Compound  Symmetry  Method  Theoretical energy gap [eV]  lab value
InPS4  I-4  PBEsol  2.25  band gap 3.44 eV